Calculated properties

[DD-RSH-CAM with spin-orbit coupling] Tl2TeI6 (space group P21/c), on the r2SCAN+rVV10 structure: calculated bandgap energy = 2.2 eV; vs experimental value: optical gap 1.47 eV (optical)
[PBE0] NaLiHSiB3O8 (space group P21/c): calculated bandgap energy = 7.9 eV